Co2NiPd [I-4] by DFT-r2SCAN -> net magnetic moment 1.2 μB per atom
SrTa2O9B2 [R32, rhombohedral] by DFT-HSE06 -> calculated least direct gap 5.55 eV
Mn2F7 [C2, monoclinic] by r²SCAN+rVV10 -> formation energy -2.7 eV per atom
LaSb2 [Cmce] by DFT-PBE -> formation energy -0.9 eV per atom [expt.: formation enthalpy -276 kJ/mol, or -0.954 eV/atom (300 K, direct-reaction isoperibol calorimetry)]